DFT results

| crystal | space group | theory | volume [Å^3/atom] | lab value |
|---|---|---|---|---|
| alpha-Ti | P63/mmc | EAM (force field) | 17.7 | volume = 17.66 Å³/atom (diffraction) |